[PBEsol] Hf3Sn (space group Pm-3n): ΔEf = -0.3 eV per atom
[r2SCAN+SOC] Ba3PtPd4Au4 (space group P2), superlattice with 2/2 periodicity (remark: doubtful: it includes the strain energy of another functional's geometry): ΔEf = -0.6 eV per atom
[PBEsol] VW3 (space group Immm): ΔEf = -0.1 eV per atom
[LDA] ZrNbC (space group P3m1), 3 + 3 superlattice (remark: doubtful: it includes the strain energy of another functional's geometry): ΔEf = -0.6 eV per atom
[LDA] FePdNi2 (space group P4/mmm) (remark: doubtful: it includes the strain energy of another functional's geometry): ΔEf = 0.0 eV per atom
[r2SCAN-L] Y5B (space group R-3m) (remark: doubtful: it includes the strain energy of another functional's geometry): ΔEf = 0.0 eV per atom
[r2SCAN] AgAlCl3I (space group P1): ΔEf = -1.3 eV per atom
[LDA] Mg2SiGeO6 (space group Amm2), 2 + 2 superlattice (remark: doubtful: it includes the strain energy of another functional's geometry): ΔEf = -2.8 eV per atom
[SOGGA] AgAuIn4 (space group P-6m2), superlattice with 1/1 periodicity (remark: doubtful: it includes the strain energy of another functional's geometry): ΔEf = 0.0 eV per atom
[r2SCAN] SnSi2Ge2C (space group Pm), superlattice with 1/1 periodicity: ΔEf = 0.3 eV per atom
[TM] A15 Nb3Sn (space group Pm-3n) (remark: doubtful: it includes the strain energy of another functional's geometry): ΔEf = -0.3 eV per atom; vs experimental value: NbSn0.3333 (alloy, Pm-3n): formation enthalpy -21.59 kJ/mol (298 K, Knudsen effusion mass spectrometry at high temperature)